First-principles data

With r2SCAN, we obtain for tetragonal Sc-Co compound Sc2Co (I4/mcm, no. 140) an energy of formation of -0.13 eV per atom. In the lab, it shows a formation enthalpy of -80.2 kJ/mol (give or take 0.02, by direct synthesis calorimetry).

Calculations on rhombohedral Fe-Co-Al compound Fe5Co4Al (R3m, no. 160) with r2SCAN yield an energy of formation of -0.24 eV per atom.

Calculations on tetragonal BC4Zr5 (I4/m, no. 87) with r2SCAN yield an energy of formation of -0.89 eV per atom.

With HSE06, we obtain for rhombohedral AgN4Pa3S2 (R3m, no. 160) an energy of formation of -1.75 eV per atom.

With r2SCAN, we obtain for rhombohedral Ge7Ru16Si9 (R3, no. 146) an energy of formation of -0.48 eV per atom.

Calculations on TiSn5O12 (P-421m) with HSE06 yield an energy of formation of -1.93 eV per atom.

With r2SCAN, we obtain for LiPdBi (P63/mmc) an energy of formation of -0.44 eV per atom.

With r2SCAN, we obtain for hexagonal Na-In-Sn compound NaInSn (P63mc, no. 186) an energy of formation of -0.29 eV per atom.

Calculations on rhombohedral LiO6VWY (R3, no. 146) with r2SCAN+U yield an energy of formation of -2.69 eV per atom.

Calculations on tetragonal Cs2PtSe12Te4 (P-4b2, no. 117) with r2SCAN+rVV10 yield an energy of formation of -0.32 eV per atom.

Calculations on rhombohedral B19C2N19 (R3m, no. 160) (spin-paired calculation) with HSE06 yield an energy of formation of -1.20 eV per atom.

With r2SCAN, we obtain for trigonal AlAs2GaGeSi (P3m1, no. 156) an energy of formation of -0.31 eV per atom.

With HSE06, we obtain for monoclinic BrClCsInO4W (C2/m, no. 12) an energy of formation of -1.91 eV per atom.

Calculations on K7Pd6Se12I (R3m) with r2SCAN yield an energy of formation of -0.83 eV per atom.

With r2SCAN, we obtain for trigonal Fe4Mn3Si3TiV (P3m1, no. 156) an energy of formation of -0.38 eV per atom.

Calculations on Zr2Al5Si (P4/mmm) with r2SCAN yield an energy of formation of -0.49 eV per atom.

Calculations on zinc-blende AsIn with r2SCAN+rVV10 yield an energy of formation of -0.36 eV per atom. Measurements on it find a formation enthalpy of -58.6 kJ/mol, or -0.304 eV/atom (298 K).

With r2SCAN, we obtain for orthorhombic Ge2MgO5 (Pnma, no. 62) an energy of formation of -2.08 eV per atom.

With r2SCAN+rVV10, we obtain for defect chalcopyrite CdAl2S4 (I-4) an energy of formation of -1.16 eV per atom.

With r2SCAN, we obtain for tetragonal titanium tantalum nitride (Ti4TaN4) (I4/m, no. 87) an energy of formation of -1.70 eV per atom.

With PBEsol, we obtain for triclinic CsGaSi7Te12 (P1, no. 1) an energy of formation of -0.14 eV per atom.

With r2SCAN+rVV10, we obtain for rhombohedral potassium copper zinc arsenide (KCuZnAs) (R3m, no. 160) an energy of formation of -0.11 eV per atom.

Calculations on BaSr7Ga4Nb4O24 (P-4) with PBE0 yield an energy of formation of -2.81 eV per atom.

With PBEsol, we obtain for D022 Ni3Ta an energy of formation of -0.39 eV per atom.

With r2SCAN, we obtain for orthorhombic Sb2SrTe10 (C2221, no. 20) an energy of formation of -0.25 eV per atom.

With HSE06, we obtain for trigonal zirconium zinc arsenide (ZrZnAs2) (P3m1, no. 156) an energy of formation of -0.66 eV per atom.

Calculations on Mn2S4Si olivine with r2SCAN yield an energy of formation of -0.97 eV per atom.

With r2SCAN+rVV10, we obtain for hexagonal magnesium bismuth nitride (Mg3BiN) (P63/mmc, no. 194) an energy of formation of -0.67 eV per atom.

Calculations on rhombohedral aluminum silicide (Al3Si2) (R-3m, no. 166) with r2SCAN yield an energy of formation of 0.26 eV per atom.

With r2SCAN+rVV10, we obtain for rhombohedral lead platinum oxide (PbPtO3) (R-3, no. 148) an energy of formation of -0.91 eV per atom.

Calculations on triclinic sodium dysprosium fluoride (NaDyF4) (P1, no. 1) with r2SCAN yield an energy of formation of -4.05 eV per atom.

With rev-vdW-DF2, we obtain for triclinic FNO4S (P1, no. 1) an energy of formation of -0.97 eV per atom.